Task: estimate the PBEsol result for Pt₇Ni₃ (C2/m) (ferromagnetic).
Answer: D(E) averaged from about 0.4 eV below to about 0.4 eV above E_F 1.493 states/eV per atom, electron spin polarization in an energy window around E_F -26.01 % and largest atomic spin magnetic moment 0.631 Bohr magnetons

Task: estimate the vdW-DF3-opt2 result for Pb₄Hg₂Se₅Te (P3̄m1).
Answer: D(E) averaged from about 0.4 eV below to about 0.4 eV above E_F 0.233 states/eV per atom

Task: estimate the PBEsol result for IrCo₅Ni (I4mm).
Answer: D(E) averaged from about 0.4 eV below to about 0.4 eV above E_F 1.254 states/eV per atom, electron spin polarization in an energy window around E_F -40.72 % and largest atomic spin magnetic moment 1.740 Bohr magnetons

Task: estimate the HSE06+D3(BJ) result for C₂H₃HgClN (P2₁/m).
Answer: D(E) averaged from about 0.4 eV below to about 0.4 eV above E_F 0.058 states/eV per atom

Q: What does vdW-DF-C09 give for Hf₂NiCu₃AlGa (P3m1) (+2.25% biaxial (0001) strain at constant perpendicular cell length)?
A: The D(E) averaged from about 0.4 eV below to about 0.4 eV above E_F is 0.433 states/eV per atom.

Task: estimate the SOGGA result for La2CuP2O (C2/m).
Answer: D(E) averaged from about 0.4 eV below to about 0.4 eV above E_F 0.148 states/eV per atom

Task: estimate the AM05 result for Ba3CoNb2O9 (P-3m1) (+6.75% shear strain between [0001] and [11-20]).
Answer: D(E) averaged from about 0.4 eV below to about 0.4 eV above E_F 0.237 states/eV per atom, electron spin polarization in an energy window around E_F -85.91 % and largest atomic spin magnetic moment 2.526 Bohr magnetons
Experiment gives unstrained Ba3CoNb2O9 (P-3m1) an ordered moment of 0.97 μB (for Co, 0.24 K, neutron powder diffraction).

Task: estimate the r2SCAN result for TiVWCo₉ (R3m) (under biaxial strain of -2.4% in the (112̄0) plane).
Answer: D(E) averaged from about 0.4 eV below to about 0.4 eV above E_F 0.878 states/eV per atom and direction-averaged in-plane stress σ_ip (positive for tension) -13.60 GPa

Task: estimate the r2SCAN result for Al₂Ga₂N₂PAs (Amm2) (Amm2 ordering, 50% unlike pairs).
Answer: D(E) averaged from about 0.4 eV below to about 0.4 eV above E_F 0.078 states/eV per atom and relative energy vs. Cm ordering 0.758 meV atom⁻¹

Task: estimate the optB86b-vdW result for NbPdSi (Pnma) (under uniaxial strain of +1% in the [100] direction).
Answer: D(E) averaged from about 0.4 eV below to about 0.4 eV above E_F 0.564 states/eV per atom

Q: What does PBEsol give for BaSrMg2Ag2 (Fmm2)?
A: The D(E) averaged from about 0.4 eV below to about 0.4 eV above E_F is 0.655 states/eV per atom.

Q: What does HSE06 give for LiScPdGe (P4̄3m) (under biaxial strain of -1.5% in the (111) plane)?
A: The D(E) averaged from about 0.4 eV below to about 0.4 eV above E_F is 0.341 states/eV per atom.